Computed values

Crystal	Space group	Case	Theory	Remark	Result	measured
trigonal Sc3TiSn2N2	P3m1	-	GGA-PBEsol	without LO-TO splitting	highest optical phonon frequency at Γ 520 cm^-1	-
SrPdFeBi2	F222	-	PBEsol+DMFT	-	max. long-lived d moment (PM state) 2.369 μ_B; largest instantaneous d-electron local moment 2.588 μ_B	-
tetragonal LiZn2GaS4	I-42m	under biaxial strain of -2.4% in the (100) plane	B1WC	-	computed electronic band gap 3.6 eV	-
triclinic C18H10Cl2O2S2	P-1	-	r²SCAN+D3(BJ)	-	unit-cell edge length a 3.828 Å; lattice constant b 8.756 Å; unit-cell parameter c 11.20 Å; crystallographic density D_x 1.749 g/cm^3; ⟨d_NN⟩ 1.266 Å; shortest H–neighbor distance in the first coordination shell 1.080 Å	a = 3.861, b = 8.825, c = 11.232 Å (single crystal, 130 K, single-crystal X-ray diffraction, on the paper's own axes)